formula; space group; theory; result; experiment
matlockite-type SrClF; P4/nmm; revTPSS; "rigidity modulus μ of the isotropic aggregate 26.3 GPa; E_iso 67.3 GPa; ν_iso 0.279; c11 89.0 GPa; c12 26.4 GPa; c13 38.5 GPa"; C11 93.8 GPa (ultrasonic and Brillouin scattering), C12 29.6 GPa (ultrasonic and Brillouin scattering)
2H-MoSe2; -; vdW-DF3-opt2; "rigidity modulus μ of the isotropic aggregate 36.3 GPa; E_iso 88.0 GPa; ν_iso 0.213; c11 180 GPa; c12 42.5 GPa; c13 12.9 GPa"; C11 191 GPa (single crystal, micro-Brillouin light scattering), C12 49 GPa (single crystal, micro-Brillouin light scattering)
tetragonal BiCuOSe; P4/nmm; r²SCAN+rVV10; "rigidity modulus μ of the isotropic aggregate 36.7 GPa; E_iso 97.1 GPa; ν_iso 0.323; c11 162 GPa; c12 69.8 GPa; c13 66.4 GPa"; Young's modulus 76.5 GPa (298 K), Poisson's ratio 0.25
BaB6; Pm-3m; revPBE; "rigidity modulus μ of the isotropic aggregate 126 GPa; E_iso 290 GPa; ν_iso 0.152; c11 371 GPa; c12 22.9 GPa; c13 22.9 GPa"; Young's modulus 385 GPa (298 K)
mullite-type Bi2Ga4O9; -; HSE06+D3; "rigidity modulus μ of the isotropic aggregate 59.7 GPa; E_iso 151 GPa; ν_iso 0.264; c11 144 GPa; c12 78.3 GPa; c13 62.5 GPa"; -
rock-salt LiCl; Fm-3m; BLYP; "rigidity modulus μ of the isotropic aggregate 16.4 GPa; E_iso 41.3 GPa; ν_iso 0.263; c11 41.1 GPa; c12 23.0 GPa; c13 23.0 GPa"; shear modulus 19.3 GPa, Young's modulus 47.97 GPa (NaCl structure, polycrystal, 298 K, Voigt-Reuss-Hill average of single-crystal constants, from single-crystal elastic constants), Poisson's ratio 0.245 (298 K), C11 49.4 GPa (rock-salt, single crystal, 298 K), C12 23.8 GPa
rutile-type CoF2; -; r²SCAN+D4; "rigidity modulus μ of the isotropic aggregate 34.6 GPa; E_iso 94.8 GPa; ν_iso 0.369; c11 132 GPa; c12 115 GPa; c13 98.9 GPa"; shear modulus 39.2 GPa (single crystal, Voigt-Reuss-Hill average of measured single-crystal constants), Poisson's ratio 0.347 (rutile, 298 K, Hill average from single-crystal elastic constants, ultrasonic pulse)
corundum-type Ti2O3; R-3c; optB88-vdW; "rigidity modulus μ of the isotropic aggregate 88.8 GPa; E_iso 235 GPa; ν_iso 0.324; c11 342 GPa; c12 165 GPa; c13 169 GPa"; shear modulus 94.5 GPa, Poisson's ratio 0.302 (α-Al2O3 type, 296 K, Hill average of single-crystal constants, ultrasonic pulse)
wurtzite ZnO; P63mc; MS2; "rigidity modulus μ of the isotropic aggregate 41.7 GPa; E_iso 115 GPa; ν_iso 0.375; c11 214 GPa; c12 131 GPa; c13 116 GPa"; shear modulus 47 GPa, Young's modulus 123 GPa, Poisson's ratio 0.358 (single crystal), C11 207 GPa (300 K), C12 121.1 GPa (single crystal, 300 K), C13 105.1 GPa (single crystal, 300 K)
orthorhombic PbHfO3; Pbam; BLYP; "rigidity modulus μ of the isotropic aggregate 65.2 GPa; E_iso 162 GPa; ν_iso 0.241; c11 154 GPa; c12 53.8 GPa; c13 49.8 GPa"; -
chalcopyrite ZnSnP2; I-42d; r2SCAN; "rigidity modulus μ of the isotropic aggregate 43.5 GPa; ν_iso 0.247; c11 108 GPa; c12 50.5 GPa; c13 52.8 GPa; c44 57.3 GPa"; -
Lu; P63/mmc; BEEF-vdW; "rigidity modulus μ of the isotropic aggregate 31.7 GPa; E_iso 77.6 GPa; ν_iso 0.224; c11 90.9 GPa; c12 29.1 GPa; c13 21.4 GPa"; shear modulus 27.1 GPa, Young's modulus 68.4 GPa (hcp, 300 K), Poisson's ratio 0.265, C11 86.23 GPa (single crystal, ultrasonic), C12 32 GPa (hcp, single crystal, 300 K), C13 28 GPa (single crystal, ultrasonic)
beta-Ga2O3; C2/m; B3LYP; "rigidity modulus μ of the isotropic aggregate 76.3 GPa; E_iso 199 GPa; ν_iso 0.307; c11 240 GPa; c12 123 GPa; c13 122 GPa"; shear modulus 88 GPa (β, single crystal), Young's modulus 209.3 GPa (single crystal, resonant ultrasound spectroscopy), Poisson's ratio 0.295 (β, single crystal)
orthorhombic CaZrO3; Pnma; optB88-vdW; "rigidity modulus μ of the isotropic aggregate 89.3 GPa; E_iso 225 GPa; ν_iso 0.261; c11 300 GPa; c12 88.2 GPa; c13 115 GPa"; Young's modulus 180 GPa (ceramic)
Ca(OH)2; P-3m1; LAK; "rigidity modulus μ of the isotropic aggregate 26.0 GPa; E_iso 65.2 GPa; ν_iso 0.254; c11 115 GPa; c12 36.2 GPa; c13 17.4 GPa"; shear modulus 21.2 GPa (single crystal, Brillouin scattering), Young's modulus 52.2 GPa (single crystal, Brillouin scattering), Poisson's ratio 0.23 (single crystal, Brillouin scattering), C11 99.28 GPa (portlandite), C12 36.18 GPa (portlandite), C13 8.9 GPa (single crystal, Brillouin scattering)
CaFeSi2O6; C2/c; r²SCAN+D3; "rigidity modulus μ of the isotropic aggregate 58.5 GPa; E_iso 151 GPa; ν_iso 0.296; c11 226 GPa; c12 95.9 GPa; c13 73.2 GPa"; shear modulus 61 GPa (hedenbergite, single crystal, 298 K, isotropic average)
rutile ZnF2; P42/mnm; HSE06+D3; "rigidity modulus μ of the isotropic aggregate 38.2 GPa; E_iso 103 GPa; ν_iso 0.350; c11 131 GPa; c12 103 GPa; c13 93.5 GPa"; shear modulus 39.4 GPa, Poisson's ratio 0.341 (rutile, 298 K, Hill average of single-crystal constants, ultrasonic pulse), C11 125.5 GPa, C12 91.8 GPa, C13 83 GPa
Au; Fm-3m; PBEsol; "rigidity modulus μ of the isotropic aggregate 24.1 GPa; E_iso 69.0 GPa; ν_iso 0.435; c11 194 GPa; c12 167 GPa; c13 167 GPa"; shear modulus 27.5 GPa, Young's modulus 77 GPa (298 K, commercially pure), Poisson's ratio 0.42 (fcc), C11 187 GPa (fcc, single crystal), C12 163 GPa (single crystal, 300 K)
otavite (CdCO3); R-3c; vdW-DF-cx; "rigidity modulus μ of the isotropic aggregate 34.6 GPa; E_iso 93.1 GPa; ν_iso 0.347; c11 186 GPa; c12 97.2 GPa; c13 77.3 GPa"; -
orthorhombic OsB2; Pmmn; optB88-vdW; "rigidity modulus μ of the isotropic aggregate 163 GPa; E_iso 414 GPa; ν_iso 0.272; c11 526 GPa; c12 168 GPa; c13 123 GPa"; Young's modulus 410 GPa
monoclinic NbSe3; P21/m; PBE+D3; "rigidity modulus μ of the isotropic aggregate 29.3 GPa; E_iso 73.8 GPa; ν_iso 0.261; c11 67.2 GPa; c12 21.7 GPa; c13 33.1 GPa"; Young's modulus 250 GPa (298 K, along chain axis, vibrating reed)
CeRu4Sb12; Im-3; revPBE; "rigidity modulus μ of the isotropic aggregate 54.0 GPa; E_iso 135 GPa; ν_iso 0.250; c11 186 GPa; c12 41.6 GPa; c13 41.6 GPa"; C11 155 GPa (filled skutterudite, single crystal, 4.2 K, ultrasonic phase comparison)
post-perovskite CaIrO3; -; LAK; "rigidity modulus μ of the isotropic aggregate 78.9 GPa; E_iso 205 GPa; ν_iso 0.298; c11 390 GPa; c12 97.1 GPa; c13 69.9 GPa"; -
mullite-type BiMn2O5; -; r2SCAN; "rigidity modulus μ of the isotropic aggregate 74.8 GPa; E_iso 192 GPa; ν_iso 0.285; c11 166 GPa; c12 109 GPa; c13 89.0 GPa"; -